Computed values

Crystal & Symmetry & Case & experiment & Functional & Remark & Result \\
\hline
Bi2As2Se3TeS2 & - & sheet & - & DFT (PBE) & - & calculated band gap 0.33 eV \\
SnMgS2 & P-6m2 & - & - & rev-vdW-DF2 & doubtful & hole mass (harmonic mean over directions) 0.522 m_e \\
Ti2NbVO8 & Immm & -0.8% biaxial strain in the (010) plane & - & PET-OMat-S (machine-learned potential) & - & volume 11.0 Å³/atom \\
ReSeTe & P$\bar{6}$m2, #187 & - & - & rev-vdW-DF2 & - & volume 22.8 Å³/atom \\
VYSi$_3$ & P6$_3$/mmc, #194 & - & - & DFT (PBE) & - & lattice constant a 5.982 Å; lattice constant c 5.453 Å \\
Sn$_5$C$_4$Ge & Imm2, #44 & - & - & DFT (r2SCAN) & - & volume 18.2 Å³/atom \\
BiBaO$_2$Cl & Cmcm, #63 & on the lattice of PbBiO2Cl & unstrained BiBaO2Cl (Cmcm): band gap = 3.71 eV (powder, UV-vis diffuse reflectance) & DFT (PBE) & - & calculated smallest direct gap 3.440 eV \\
Ga$_4$InBN$_6$ & P3m1, #156 & - & - & MACE-MPA-0 (machine-learned potential) & without LO-TO splitting & highest zone-center phonon 1010 cm-1 \\